| formula | space group | case | method | result | measured |
|---|---|---|---|---|---|
| SrLaAuSi3 | Amm2 | - | PET-MAD-S 1.6 (machine-learned potential) | lowest q = 0 optical phonon frequency ν<sub>opt</sub> (minus sign if imaginary) 49.67 1/cm | - |
| Cd₂SeSO₈ | Amm2 | -1.6% (001) biaxial strain | GLLB-SC | average electron effective mass 0.48 m_0 | - |
| ZrSnS<sub>2</sub>Se<sub>2</sub> | Cm | -2.4% biaxial strain in the (100) plane | PBE+D3(BJ) | average DOS within approximately ±0.2 eV of the Fermi level 0.159 states/eV per atom; energy relative to the unstrained structure 10.27 meV atom⁻¹; mean in-plane stress σ<sub>∥</sub> (positive = tensile) -2.935 GPa | - |
| MoSSe | P-6m2 | -0.5% uniaxial strain along [0001] | LDA | calculated energy band gap 0.67 eV | MoSSe (P3m1): optical gap 1.78 eV (film, 1 layer, 0 K, photoluminescence of the neutral exciton) |